Compound & Symmetry & experiment & Theory & Result \\
\hline
Li4Sr3As2P2 & Immm & - & HSE & computed least direct gap 0.95 eV; computed band gap with spin-orbit coupling 0.63 eV \\
GaUI6 & C2/m, no. 12 & - & HSE & computed least direct gap 0.11 eV \\
Ba3PaV2O9 & Cm, no. 8 & - & HSE & computed least direct gap 2.10 eV; computed band gap with spin-orbit coupling 2.02 eV \\
Tl3Ce3US8 & R-3m & - & HSE & computed least direct gap 2.61 eV \\
MnV2Se2S2 & C2/m, no. 12 & - & HSE & computed least direct gap 1.49 eV \\
SnTa2Te4 & P2_1/c, no. 14 & - & HSE & computed least direct gap 0.16 eV; computed band gap with spin-orbit coupling 0.00 eV \\
SrSnF4 & P4/nmm & - & HSE & computed least direct gap 4.54 eV; computed band gap with spin-orbit coupling 4.27 eV; computed least direct gap with spin-orbit coupling 4.53 eV \\
Na2HgSnTe4 & C2 & - & r2SCAN+rVV10 & computed least direct gap 1.27 eV; computed band gap with spin-orbit coupling 1.11 eV \\
Rb3Rh2IrSe6 & C2/m, no. 12 & - & HSE & computed least direct gap 1.93 eV; computed band gap with spin-orbit coupling 1.70 eV; computed least direct gap with spin-orbit coupling 1.85 eV \\
Ca2In2O5 & Ima2, no. 46 & - & HSE & computed least direct gap 2.38 eV; computed band gap with spin-orbit coupling 2.38 eV \\
Cs2PbMnBr6 & P-3m1, no. 164 & - & HSE & computed least direct gap 4.43 eV; computed band gap with spin-orbit coupling 3.61 eV \\
C16H20F12O4 & P-1 & - & HSE & computed least direct gap 8.09 eV; computed band gap with spin-orbit coupling 8.09 eV \\
SrMnAsF & P4/nmm, no. 129 & - & HSE & computed least direct gap 1.88 eV \\
Hg3GeS2F6 & C2/m, no. 12 & - & HSE & computed least direct gap 4.29 eV; computed band gap with spin-orbit coupling 4.06 eV; computed least direct gap with spin-orbit coupling 4.28 eV \\
BiMn2O2(AsO4) & Pnma & - & HSE & computed least direct gap 3.23 eV; computed band gap with spin-orbit coupling 2.85 eV \\
Ca2YbSbO6 & Pc, no. 7 & - & HSE & computed least direct gap 4.61 eV \\
TlScS2 & R-3m & TlScS2 (P63/mmc): band gap = 1.51 eV (optical) & HSE & computed least direct gap 2.61 eV; computed band gap with spin-orbit coupling 1.19 eV; computed least direct gap with spin-orbit coupling 2.58 eV \\
Cs4GeBr6 & R-3c & - & HSE & computed least direct gap 4.34 eV; computed band gap with spin-orbit coupling 4.31 eV \\
half-Heusler HfRhBi & - & - & HSE & computed least direct gap 0.75 eV; computed band gap with spin-orbit coupling 0.75 eV; computed least direct gap with spin-orbit coupling 0.75 eV \\
SrNiOS & P4/nmm, no. 129 & - & HSE & computed least direct gap 2.74 eV \\
KCoTaSe3 & P2_1/m, no. 11 & - & HSE & computed least direct gap 1.13 eV \\
PbGa4S7 & Pc, no. 7 & PbGa4S7 (phase not stated): band gap = 3.08 eV & r²SCAN & computed least direct gap 3.01 eV; computed band gap with spin-orbit coupling 2.83 eV \\
Mg2UMoO6 & R3, no. 146 & - & HSE & computed least direct gap 2.61 eV \\
Tl6TeO12 & R-3, no. 148 & - & HSE & computed least direct gap 0.81 eV; computed band gap with spin-orbit coupling 0.81 eV; computed least direct gap with spin-orbit coupling 0.81 eV \\
SrCaMgSbAs & Cmc2_1, no. 36 & - & HSE & computed least direct gap 2.04 eV; computed band gap with spin-orbit coupling 1.49 eV; computed least direct gap with spin-orbit coupling 1.91 eV \\
CoTe6O13 & P-1, no. 2 & - & HSE & computed least direct gap 3.94 eV; computed band gap with spin-orbit coupling 3.86 eV \\
Cs2CoAt4 & P21/m & - & r2SCAN+rVV10 & computed least direct gap 1.69 eV; computed band gap with spin-orbit coupling 1.33 eV \\
NaCuRe2O8 & C2/m, no. 12 & - & HSE & computed least direct gap 2.15 eV; computed band gap with spin-orbit coupling 2.13 eV; computed least direct gap with spin-orbit coupling 2.13 eV \\
perovskite ScCrO3 & - & - & HSE & computed least direct gap 4.35 eV \\
RbLiScF5 & C2/c, no. 15 & - & r²SCAN & computed least direct gap 7.29 eV \\
Tl2VF6 & Immm, no. 71 & - & HSE & computed least direct gap 3.20 eV; computed band gap with spin-orbit coupling 3.02 eV \\
Cs2B12I12 & R-3, no. 148 & - & HSE & computed least direct gap 2.85 eV; computed band gap with spin-orbit coupling 2.51 eV; computed least direct gap with spin-orbit coupling 2.66 eV \\